DFT results

crystal; symmetry; system; method; remark; result; observed
sodium zinc manganese oxide (Na2ZnMnO4); P-6m2; -; PW91; -; net magnetization 0.4 Bohr magnetons per atom; -
lead tin selenide (Pb2SnSe3); Pmmm; under 3 GPa; GGA-PBE; -; mean density of states in a window of roughly ±0.4 eV centred on EF 0.388 states/eV per atom; -
tin lead silicide (Sn5Pb7Si4); P3m1; -; SCAN; -; theoretical energy band gap 0.0 eV; -
Ca3AsSb; Pm-3m; -2.4% uniaxial strain along [110]; GGA-PBEsol; -; min. optical phonon freq. at Γ (imag. as negative) -64.06 cm⁻¹; -
ordered GaP0.8As0.2; R3m; under uniaxial strain of -1.6% in the [1-100] direction; GGA-PBEsol; -; CBM effective mass 0.33 m0; -
ZrTaSi4; Amm2; -; SevenNet-l3i5 (machine-learned potential); -; heat of formation -0.5 eV/atom; -
GaSbO4; P3_121; -; MACE-MPA-0 (machine-learned potential); -; min. optical phonon freq. at Γ (imag. as negative) 25.84 cm⁻¹; -
cubic CsGeBr3; -; -; HSE06@PBE; -; theoretical smallest direct gap 1.002 eV; -
cubic SrVO3; -; NM calculation; PW91; -; mean density of states in a window of roughly ±0.4 eV centred on EF 0.341 states/eV per atom; -
ordered Hf0.5Zr0.5O2; P-4m2; under uniaxial strain of +3% in the [110] direction; vdW-DF2; -; CBM effective mass 0.91 m0; -
TiVS4; -; sheet; LDA; -; workfunction 5.8 eV; -
rock-salt NaCl; Fm-3m; under uniaxial strain of +3% in the [111] direction; GGA-PBEsol; without LO-TO splitting; ω_max(Γ) 169 cm⁻¹; NaCl (Fm-3m): highest zone-centre phonon = 164 cm⁻¹ (film, far-infrared transmission)
Sc2InN3; Immm; -1.2% uniaxial strain along [100]; LDA; -; CBM effective mass 0.39 m0; -
tin platinum telluride (SnPtTe4); P2/m; (010) in-plane biaxial strain of -3%, no out-of-plane cell relaxation; LDA; -; "energy difference ΔE with respect to the unstrained lattice 24.30 meV atom⁻¹; average in-plane stress (tensile positive) -5.396 GPa"; -
intermetallic Ni3Cu2Al5; P4/mmm; under uniaxial strain of +1.5% in the [110] direction; GGA-PBEsol; doubtful; energy difference ΔE with respect to the unstrained lattice 1.550 meV atom⁻¹; -
Pb2AsTaO6; Fm-3m; -; GGA-PBE; -; "calculated density 9.035 g/cm^3; mean distance to the closest neighbouring atom 2.195 Å; lattice parameter a 8.259 Å; mean bond length between the As site and its 6 nearest neighbours 2.133 Å"; -
Ge2Sb2S5; -; sheet; TPSS; -; CBM depth below vacuum 4.9 eV; -
dysprosium iron boride (DyFeB4); Pbam; -; GGA-PBE; 4f levels left out; theoretical Eg sampled on the k-grid (possibly larger than the full-zone gap, set to 0 when less than 0.1 eV) 0.00 eV; -
cobalt nitride (Co4N); Pm-3m; -; WC; -; "mean density of states in a window of roughly ±0.2 eV centred on EF 1.360 states/eV per atom; DOS spin polarization near EF -81.40 %; largest atomic spin magnetic moment 1.793 Bohr magnetons"; Co4N (Pm-3m): ordered moment = 1.48 μB (film, for Co, 300 K, XMCD)
ordered Ge0.25Si0.75; P-4m2; -; GW (G0W0@PBEsol); -; theoretical energy band gap 0.8 eV; -
Ge2SnN4; Pm; -; GGA-PBEsol; -; heat of formation 0.0 eV/atom; -
Ge11Si; Cm; -0.5% biaxial strain in the (010) plane; GGA-PBEsol; -; "first-shell Si bond distance (max.) 2.424 Å; relative change in the (010) interplanar spacing 0.246 %"; -
RhAg4; I4/m; -; GGA-PBEsol; -; "calculated density 11.13 g/cm^3; mean distance to the closest neighbouring atom 2.803 Å; lattice parameter a 6.294 Å; unit-cell parameter c 4.026 Å; mean bond length between the Rh site and its 12 nearest neighbours 2.820 Å"; -
ruthenium cobalt nickel silicide (RuCoNiSi6); P3m1; under 4.5 GPa; GGA-PBEsol; -; "lattice parameter a 3.789 Å; unit-cell parameter c 9.454 Å; calculated density 5.469 g/cm^3; mean distance to the closest neighbouring atom 2.296 Å"; -
intermetallic TiTaAl6; Cmmm; (001) in-plane biaxial strain of +3%, no out-of-plane cell relaxation; r²SCAN; -; mean density of states in a window of roughly ±0.2 eV centred on EF 0.276 states/eV per atom; -
ordered Ge0.25Si0.75O2; C2; -; LAK; -; mh* (harmonic average over directions) 2.442 m0; -
tin sulfide (SnS2); -; 2D sheet; LDA; -; theoretical smallest direct gap 1.834 eV; -
cobalt nickel silicide (CoNi3Si4); Pm; -; GGA-PBE; -; "shortest center-to-vertex distance in the Si coordination polyhedron 2.266 Å; first-shell Si bond distance (max.) 2.683 Å"; -
ordered TaMoGe0.5Si3.5; P4mm; -; GGA-PBE; -; heat of formation -0.4 eV/atom; -
ordered WSe1.5Te0.5; P3m1; biaxially strained by +1% in the (0001) plane; r²SCAN; -; CBM effective mass 0.48 m0; -
C5SnN8; I-4; under 6 GPa; PBE0@PBE; -; theoretical smallest direct gap 3.031 eV; -
lithium silver oxide (LiAg3O2); R-3m; -; GGA-PBE; -; min. optical phonon freq. at Γ (imag. as negative) 66.34 cm⁻¹; -